Simulation summary

| crystal | symmetry | system | expt. | method | remark | result |
|---|---|---|---|---|---|---|
| silicon dioxide (SiO2) | I-4, No. 82 | (110) face, 6.3 Å thick film | SiO2 (phase not stated): mean surface energy = 0.287 J/m² | DFT-PBE | - | surface energy 1.58 J/m2 |
| matlockite-type BaFCl | P4/nmm, No. 129 | (100) face, 4.4 Å thick film | - | DFT (LDA) | - | ionization potential 7.60 eV |
| 2H-MoS2 | P63/mmc | neutral Li interstitial, 24-atom cell | - | rev-vdW-DF2 | - | calculated widest gap near the Fermi level 0.768 eV; calculated gap between filled and empty levels 0.000 eV |
| In2Ga4P3As3 | P3m1, No. 156 | tin substituting for indium (Sn_In) (next to 4 As), 1/6 substitution | - | DFT-PBE | - | lattice constant a 4.069 Å; lattice constant c 20.32 Å; mean distance from the doped site to its 4 nearest neighbours 2.640 Å; change in volume per atom 0.471 % |
| SrCaPBr | P4/mmm, No. 123 | neutral calcium-on-strontium antisite (Ca_Sr), 32-atom supercell, elemental reference states | - | DFT-PBE | doubtful: it includes the strain energy of another functional's geometry | formation energy -0.20 eV |
| fluorite calcium fluoride | - | neutral missing fluorine atom (V_F), supercell size: 24 atoms, chemical potential limit: F-rich | - | SevenNet-0+D3(BJ) (machine-learned potential) | - | formation energy 7.01 eV |
| TiSSe | P-3m1, No. 164 | atomically thin sheet, N = 3 layers | - | PBE+D3(BJ) | doubtful | ionization potential 5.91 eV |
| ordered Hf0.5Zr0.5C | R-3m, No. 166 | oxygen substituting for carbon (O_C), 1/14 substitution | - | DFT (LDA) | - | density of states within about 0.4 eV of the Fermi level 0.161 states/eV per atom |
| 4H-germanium | - | - | Ge (Fd-3m): volume = 22.64 Å³/atom (298 K, diffraction) | DFT-PBEsol | - | volume 22.8 Å³/atom |
| Nb2CN | R-3m | (10-10) surface, 5.4 Å film | - | DFT-PBEsol | - | mean distance to the nearest neighbour 2.022 Å; distance between the film's outermost nuclei 4.361 Å; shortest distance between two atoms 1.957 Å |
| PbSiAs2 | R3m, No. 160 | - | - | PET-OMat-S+D3(BJ) (machine-learned potential) | - | lowest optical phonon at the zone centre (negative if imaginary) 37.03 cm⁻¹ |
| nickel germanide (NiGe) | - | thin (010)-oriented layer, about 10 Å thick, with palladium in place of the outermost nickel | - | DFT-PBE | - | calculated band gap 0.00 eV |
| MgPb3O4 | P4mm, No. 99 | neutral missing oxygen atom (V_O) (2-fold site), supercell size: 32 atoms | - | rev-vdW-DF2 | - | mean outward shift of the defect site's first shell of neighbours 0.070 Å; largest shift of a host atom 0.083 Å |
| AgCu7O4 | P2/m, No. 10 | neutral missing copper atom (V_Cu) (site 4 of 4), 24-atom supercell, elemental reference states | - | PET-OMAD-S+D3(BJ) (machine-learned potential) | - | formation energy 0.57 eV |
| alpha-SnO | P4/nmm | sheet, 3 layers | SnO (P4/nmm): ionisation energy = 4.65 eV (film, p-type, measured in air, photoelectron spectroscopy in air) | DFT (LDA) | - | ionization potential 4.34 eV |
| ordered MgCdSn0.5Si0.5O4 | Imm2, No. 44 | - | - | SevenNet-0 (machine-learned potential) | - | formation energy -1.96 eV/atom |
| PdNiSi2 | P21/m, No. 11 | (001) face, 11.9 Å thick film | - | MACE-MPA-0 (machine-learned potential) | - | surface energy 1.56 J/m2 |
| C11b NbSi2 | I4/mmm | (100) surface, 8.2 Å film | - | DFT-PBEsol | doubtful: it includes the strain energy of another functional's geometry | surface energy 2.58 J/m2 |
| VMnP | P4/nmm, No. 129 | (100) face, 8.7 Å thick film | - | DFT-PBEsol | doubtful | magnetic moment 0.51 μB/atom |
| InPbTe2 | P4/mmm, No. 123 | (110) face, 6.3 Å thick film | - | DFT (LDA) | doubtful | density of states within about 0.2 eV of the Fermi level 0.336 states/eV per atom |
| TiTaGe2Si2 | C2, No. 5 | scandium substituting for tantalum (Sc_Ta), 1/6 substitution | - | MACE-MPA-0 (machine-learned potential) | - | substitution energy -0.17 eV |
| FeMoSi2 | P21 | (001) surface, 9.4 Å film | - | DFT-PBE | - | magnetic moment 0.42 μB/atom |
| Fe2CoNi | Imm2, No. 44 | - | - | MEAM (force field) | - | volume 11.4 Å³/atom |
| ordered Mg0.5Cd0.25Zn0.25O | Pmm2, No. 25 | - | - | DFT (r2SCAN) | doubtful: the cell and its end members may not have kept one structure | energy of mixing from Mg3ZnO4 and Cd3ZnO4 in the Pmmm structure 55.78 meV/atom |